Simulation summary

SrRh2As2 in P21/c / DFT (PBEsol) / formation energy per atom -0.81 eV per atom
Zn2ScLa in P4/mmm, #123 / r²SCAN+SOC / volume 22.1 Å³/atom
CoRh, thin (110)-oriented layer, slab thickness ca. 9 Å, Miller indices {100} referred to the underlying cubic lattice / HISS / N(E) within ~0.2 eV of E_F 0.264 states/eV per atom / spin polarization around the Fermi energy -44.35 % / largest single-site spin moment (m_max) 2.479 Bohr magnetons
AlAs in P4_2/mnm, #136, Sn(As) center, on 1 of 16 sublattice sites / vdW-DF2 (remark: doubtful: it includes the strain energy of another functional's geometry) / ΔE_sub 2.25 eV
MnCsTe2 in P-1, #2 / PBEsol+DMFT / maximum dynamically screened moment of a d shell in the paramagnetic state 4.325 Bohr magnetons / largest instantaneous d-electron local moment 4.407 Bohr magnetons
YKTe2 in R-3m, #166, Sb(Te) center, on 1 of 14 sublattice sites / DFT-LDA (remark: doubtful: it includes the strain energy of another functional's geometry) / ΔE_sub 2.21 eV
ZrTaCo3Ni in R3m / DFT (PBEsol) / crystallographic density D_x 11.05 g/cm³ / average distance from each atom to its closest neighbor 2.505 Å / cell length a 4.773 Å / c lattice constant 11.60 Å / average nearest-neighbor distance around Co (CN = 6) 2.382 Å / average nearest-neighbor distance around Ni (CN = 6) 2.374 Å
Ni2SnSb in P-6m2, (11-20) surface, 5.9 Å film / HSE12s / vacuum work function 4.51 eV
AuCuLaGe2 in I-4m2, #119 / DFT (r2SCAN) / N(E) within ~0.4 eV of E_F 0.264 states/eV per atom
AgPtF6 in R-3, #148, neutral V(F) center, 32 atoms per supercell, pure elements as reference / r²SCAN+SOC (remark: doubtful: it includes the strain energy of another functional's geometry) / defect formation enthalpy ΔH_f 2.90 eV
CuAu-ordered Ga2AsSb in P-4m2 / DFT (r2SCAN) / volume 25.7 Å³/atom
BaMg2Ag4Zn in R-3m / DFT (PBEsol) (remark: without LO-TO splitting) / highest optical phonon frequency at Γ 246 cm^-1
ordered In0.8Ga0.2Te in Immm, #71, (100) facet, slab thickness = 8.6 Å / DFT (PBEsol) / computed bandgap 0.00 eV
AgYSrSSe2 in Cmcm, #63 / hybrid DFT (HSE06) / computed direct band gap 2.662 eV
β-Y2Si2O7 in C2/m, #12 / MACE-MPA-0 (machine-learned potential) / volume 13.5 Å³/atom; vs experiment: volume = 12.91 Å³/atom (100 K, diffraction)
SnGe6STe6 in Cm, #8 / hybrid DFT (HSE06) / computed largest energy gap near the Fermi level 0.714 eV / computed gap between the highest occupied and lowest unoccupied levels 0.714 eV
RhAg5Ir8 in Amm2, #38 / PET-OMat-S (machine-learned potential) / G_H 80.45 GPa / VRH Young's modulus 210.6 GPa / largest normal-mode wavenumber at the simulation cell's Brillouin-zone center 201.8 cm^-1 / excess enthalpy over a mechanical mixture of I4/mmm Ir4Rh3 and I4/mmm Ir4Ag3 57.98 meV per atom / VRH Poisson's ratio 0.309 / aggregate compressional wave velocity V_P 4.196 km/s
Zn2Ni6C in Fm-3m, #225, neutral V(Zn) center, 36-site supercell / vdW-DF3-opt1 / N(E) within ~0.4 eV of E_F 0.832 states/eV per atom
CdPb2S3 in Cmcm, #63 / r²SCAN+SOC (remark: doubtful: it includes the strain energy of another functional's geometry) / formation energy per atom -0.60 eV per atom
Pt6PdNiGe4 in Pm, #6 / optB88-vdW / volume 15.9 Å³/atom
SnNbHf in I4/mmm, #139, (100) facet, slab thickness = 4.0 Å / DFT (PBEsol) / N(E) within ~0.2 eV of E_F 1.263 states/eV per atom
Pd5ZnP in P4/mmm, neutral P-on-Zn antisite, 28-atom cell, from the pure elements / DFT (r2SCAN) / defect formation enthalpy ΔH_f 0.45 eV
Bi2CsF7, thin (100)-oriented layer, thickness ≈ 7 Å, indices referred to the ordered cell, Br substituted for the outermost F / MS1 / electron affinity χ 3.72 eV
SnIn2ZnO6 in R3, #146, neutral In(i) center, 40 atoms per supercell, pure elements as reference / PET-OMat-S (machine-learned potential) / defect formation enthalpy ΔH_f 3.89 eV